Simulation summary

Crystal & Space group & Case & Functional & Result & experiment \\
\hline
Ga2Al10SiAs5Sb6 & Cm & far pair & r2SCAN+D3(BJ) & calculated widest gap in the density of states around EF 0.541 eV; calculated E_LUMO − E_HOMO 0.000 eV & - \\
Na2Li2SrP2 (sodium lithium strontium phosphide) & R-3m & - & DFT-HSE06 & calculated widest gap in the density of states around EF 1.796 eV; calculated E_LUMO − E_HOMO 1.796 eV & - \\
wurtzite-stannite Cu2CdGeS4 & Pmn21 & Au substituting for Cd, 1 in 4 & DFT-HSE06 & calculated widest gap in the density of states around EF 1.572 eV; calculated E_LUMO − E_HOMO 0.000 eV & undoped Cu2CdGeS4 (orthorhombic wurtzite-like, Pmn21): band gap 2.05 eV (quoted from earlier experiment) \\
Na2CS3 & C2/c & neutral point defect S_C, periodic cell with 36 atoms & r2SCAN+D4 & calculated widest gap in the density of states around EF 1.619 eV; calculated E_LUMO − E_HOMO 1.619 eV & - \\
KH4F5 & I41/a & - & B3LYP & calculated widest gap in the density of states around EF 9.878 eV; calculated E_LUMO − E_HOMO 9.878 eV & - \\
scheelite-type SrMoO4 & - & point defect Sc_Sr, substituted fraction x = 1/4 & DFT-HSE06 & calculated widest gap in the density of states around EF 3.278 eV; calculated E_LUMO − E_HOMO 0.390 eV; net spin magnetic moment per cell 1 μ_B; largest single-site spin moment (m_max) 0.477 μ_B & - \\
wurtzite ZnO & - & point defect Hf_Zn, substituted fraction x = 1/18 & DFT-HSE06 & calculated widest gap in the density of states around EF 2.126 eV; calculated E_LUMO − E_HOMO 0.000 eV & undoped ZnO (P63mc): band gap 3.37 eV (powder, 10 K, photoluminescence) \\
In2AlP3 & C222 & neutral P-on-In antisite (site 2 of 3), 48-atom cell & DFT-r2SCAN & calculated widest gap in the density of states around EF 1.016 eV; calculated E_LUMO − E_HOMO 0.566 eV & - \\